DFT results

monoclinic Fe2PtNi in P2/m
functional: DFT-PBEsol
volume per atom: 12 Å³ per atom

rhombohedral ZnGeN2 in R3m
functional: vdW-DF-cx
volume per atom: 12 Å³ per atom
expt.: ZnGeN2 (Pna21): volume 11.40 Å³/atom (diffraction)

monoclinic Mg2CdZnSe4 in Pm, under uniaxial strain of +2% in the [100] direction
functional: DFT-PBE
volume per atom: 27 Å³ per atom

orthorhombic PbGe3O8 in Cmmm
functional: MACE-MPA-0 (machine-learned potential)
volume per atom: 11 Å³ per atom

InAl in R-3m
functional: optB88-vdW
volume per atom: 23 Å³ per atom

orthorhombic In2Ga2AlSb5 in Imm2, +1.5% isotropic strain within the (001) plane
functional: SevenNet-l3i5 (machine-learned potential)
volume per atom: 33 Å³ per atom

monoclinic CaHfPd4P4 in C2/m, under uniaxial strain of +1% in the [010] direction
functional: DFT-PBE
volume per atom: 17 Å³ per atom

hexagonal TaP in P-6m2, -1.2% isotropic strain within the (0001) plane
functional: DFT-PBE
volume per atom: 16 Å³ per atom

3R-WS2 in R3m
functional: DFT (LDA)
volume per atom: 17 Å³ per atom
expt.: volume 17.74 Å³/atom (diffraction)

tetragonal ZrMnC in I-4m2
functional: DFT-PBEsol
volume per atom: 13 Å³ per atom

orthorhombic Ge2N2O in Cmc21, -3.6% isotropic strain within the (100) plane
functional: SevenNet-l3i5 (machine-learned potential)
volume per atom: 13 Å³ per atom
expt.: unstrained Ge2N2O (Cmc21): volume 13.68 Å³/atom (diffraction)

B2 WMo
functional: RPBE
volume per atom: 16 Å³ per atom

tetragonal PdNiGaAl in P4mm
functional: DFT-PBEsol
volume per atom: 13 Å³ per atom

monoclinic LaCoAs3 in C2/m
functional: DFT-PBEsol
volume per atom: 23 Å³ per atom

theta-TaN in P-6m2
functional: DFT-PBEsol
volume per atom: 11 Å³ per atom
expt.: volume 10.78 Å³/atom (diffraction)

tetragonal SrAgNiAs2 in I-4m2, +1% isotropic strain within the (001) plane
functional: DFT-PBEsol
volume per atom: 19 Å³ per atom